With PBE, we obtain for rutile titanium(IV) oxide (P4_2/mnm, #136) ([001] axis strained uniaxially by +1.2%) a calculated minimum direct energy gap of 1.789 eV. In the lab, unstrained TiO2 (rutile, P42/mnm) shows a smallest direct gap of 3.2 eV.
With r²SCAN, we obtain for rhombohedral LaBiAl2O6 (R32, #155) an average volume per atom of 11 Å^3/atom.
Calculations on a sheet of InSb with SevenNet-l3i5 (machine-learned potential) yield a heat of formation of 0.0 eV/atom.
Calculations on trigonal ordered Mg0.5Zn0.5O (P3m1, #156) with PBEsol yield an average volume per atom of 12 Å^3/atom.
Calculations on Sc5Ni2In4 (Pbam) with PBE yield an average volume per atom of 20 Å^3/atom.
With PET-OMat-S (machine-learned potential), we obtain for monoclinic Ti5Nb2NiSi8 (Pm, #6) a Hill shear modulus of 51.90 GPa, an E_VRH of 138.1 GPa, a Hill-averaged Poisson ratio of 0.330, a vL (polycrystal) of 6.445 km s⁻¹, a polycrystalline shear wave velocity of 3.247 km s⁻¹ and a ΘD (elastic) of 440.1 K.
With MACE-MPA-0 (machine-learned potential), we obtain for HfSiZr2O8 (I-42m) an elastic stiffness constant C44 of 3.66 GPa.
Calculations on monoclinic InGaAl2N4 (Pm, #6) ([100] axis strained uniaxially by +1.5%) with GLLB-SC yield a calculated minimum direct energy gap of 2.827 eV.
Calculations on orthorhombic Sr2Mn2O5 (Pbam, #55) with PBE+U (remark: not the ground state) yield a net magnetic moment μ of 0.9 Bohr magnetons per atom.
Calculations on orthorhombic Y2ScInN4 (Pmmm, #47) with PET-MAD-S 1.6 (machine-learned potential) yield a Hill shear modulus of 117.2 GPa, an E_VRH of 286.3 GPa, a Hill-averaged Poisson ratio of 0.221, a vL (polycrystal) of 7.334 km s⁻¹, a polycrystalline shear wave velocity of 4.388 km s⁻¹ and a ΘD (elastic) of 608.3 K.
Calculations on orthorhombic ZrV4N5 (Immm, #71) ([100] axis strained uniaxially by -1.2%) with GFN1-xTB (tight binding) (remark: doubtful: it relaxed to a cell whose proportions differ from the given one's by over 8%) yield an average volume per atom of 9 Å^3/atom.
Calculations on hexagonal carborundum (SiC) (P6_3mc, #186) (+0.8% isotropic strain within the (0001) plane) with GFN1-xTB (tight binding) yield an E_strained − E_unstrained of 2.197 meV/atom and a direction-averaged in-plane stress σip (positive for tension) of 3.841 GPa.
Calculations on rhombohedral Sb2Se2Te (R-3m, #166) with HSE06@PBE yield a calculated minimum direct energy gap of 0.447 eV.
With PBE+D3(BJ), we obtain for ZrCl3 (P63/mcm) (+1% biaxial strain in the (11-20) plane) an average volume per atom of 26 Å^3/atom. In the lab, unstrained ZrCl3 (C2/m) shows a volume of 40.84 Å³/atom (diffraction).
With r²SCAN, we obtain for monoclinic ordered W0.5Mo0.5O3 (P2_1, #4) ([100] axis strained uniaxially by +1.5%) an average volume per atom of 14 Å^3/atom.
With PBE, we obtain for orthorhombic ordered Si0.5Ge0.5 (Imm2, #44) an average volume per atom of 22 Å^3/atom.